First-principles data

Crystal & Symmetry & Case & Functional & Remark & Result & experiment \\
\hline
monoclinic In4Ga2P3As3 & Cm, #8 & - & PBEsol & - & mean atomic volume 25 Å3/atom & - \\
monoclinic SnGeSi2O8 & C2, #5 & -0.8% uniaxial strain along [100] & r²SCAN & - & harmonic mean of the directional hole effective masses 3.410 m_e & - \\
SrCaRu2O6 & Imm2 & - & PBEsol & - & mean density of states in a window of roughly ±0.2 eV centred on EF 0.558 states/eV per atom; spin polarisation in the vicinity of the Fermi level -18.52 %; highest spin moment of any atom 1.218 μB & - \\
AuScTi2O6 & Pmm2 & - & SevenNet-0 (machine-learned potential) & without LO-TO splitting & highest Γ-point phonon frequency 706 cm^-1 & - \\
orthorhombic Co3O2F4 & Pmn21, #31 & - & PBE & not the ground state & highest spin moment of any atom 2.527 μB & - \\
orthorhombic Ba3Ti2O7 & Fmm2, #42 & +2% biaxial strain in the (001) plane & PET-MAD-S 1.6 (machine-learned potential) & - & mean atomic volume 15 Å3/atom & - \\
Co2NiCu & I4/mmm & - & PET-OMat-S (machine-learned potential) & without LO-TO splitting & highest Γ-point phonon frequency 265 cm^-1 & - \\
orthorhombic RhCo3 & Cmmm, #65 & - & MACE-MPA-0 (machine-learned potential) & - & shear modulus (VRH average) 112.2 GPa; Hill Young's modulus EH 284.9 GPa & - \\
Cu2BiSbS4 & P21/m & +1.2% uniaxial strain along [010] & PET-OMat-S+D3(BJ) (machine-learned potential) & - & E(ε) − E(0) 0.657 meV atom⁻¹; uniaxial normal stress (compression negative) 0.818 GPa & - \\
orthorhombic Co2RuO4 & Imma, #74 & -1% uniaxial strain along [010] & PBE & - & mean atomic volume 10 Å3/atom & - \\
NiAs-type vanadium phosphide & - & - & PET-OMat-S (machine-learned potential) & - & formation energy from the elements -0.8 eV per atom & formation enthalpy -1.322 eV/atom (298 K) \\
hexagonal AlVN2H & P-6m2, #187 & +2% biaxial strain in the (0001) plane, other dimensions held & PBEsol & - & magnetic moment 0.1 μB per atom & - \\
trigonal YbMn2Sb2 & P-3m1, #164 & -2% biaxial strain in the (0001) plane & r²SCAN+rVV10 & 4f levels left out; 4f moments left out & highest spin moment of any atom 4.168 μB; E(ε) − E(0) 6.590 meV atom⁻¹; average in-plane normal stress (+ tensile, − compressive) -2.103 GPa & unstrained YbMn2Sb2 (trigonal CaAl2Si2-type, P-3m1): ordered moment 3.6 μB (for Mn, neutron diffraction) \\
monoclinic Pt2Ni2GeSi3 & Pm, #6 & +0.75% uniaxial strain along [100] & PBE & - & mean density of states in a window of roughly ±0.2 eV centred on EF 0.261 states/eV per atom; E(ε) − E(0) 0.399 meV atom⁻¹; uniaxial normal stress (compression negative) 1.384 GPa & - \\
trigonal Ga4Se3S & P3m1, #156 & - & MACE-MPA-0+D3(BJ) (machine-learned potential) & - & shear modulus (VRH average) 21.99 GPa; Hill Young's modulus EH 55.15 GPa; c11 96.79 GPa; c12 29.95 GPa; c13 12.81 GPa; c33 52.68 GPa & - \\
A15 niobium-germanium & Pm-3n, #223 & - & PET-OMat-S (machine-learned potential) & - & formation energy from the elements -0.3 eV per atom & - \\
CdZnTe2 & P3m1 & - & LDA & without LO-TO splitting & highest Γ-point phonon frequency 182 cm^-1 & - \\
hexagonal TaNbC2 & P-6m2, #187 & P-6m2 order with 100% unlike pairs & MACE-MPA-0 (machine-learned potential) & - & mean atomic volume 13 Å3/atom & - \\
cubic TaNb3C4 & Pm-3m, #221 & - & PBE & - & bulk elastic modulus 308 GPa & - \\
cubic PtFeNi6 & Fm-3m, #225 & +1.5% biaxial strain in the (001) plane & PET-OMat-S (machine-learned potential) & - & E(ε) − E(0) 3.765 meV atom⁻¹; average in-plane normal stress (+ tensile, − compressive) 3.351 GPa & - \\
orthorhombic copper monotelluride & - & - & rev-vdW-DF2 & - & mean atomic volume 23 Å3/atom & volume 21.37 Å³/atom (diffraction) \\
SnHgS2 & P-6m2 & - & rev-vdW-DF2 & - & mean atomic volume 30 Å3/atom & - \\
ScNi3 & Pm-3m & on the lattice of ScPd3 & PET-OMat-S (machine-learned potential) & - & longitudinal sound velocity vl (polycrystalline) 3.693 km s⁻¹; aggregate shear-wave velocity VS 2.407 km s⁻¹; Debye temperature from elastic constants 311.2 K & - \\
monoclinic MnFe4Pd5 & P2/m, #10 & - & MACE-MPA-0 (machine-learned potential) & without LO-TO splitting & highest Γ-point phonon frequency 224 cm^-1 & - \\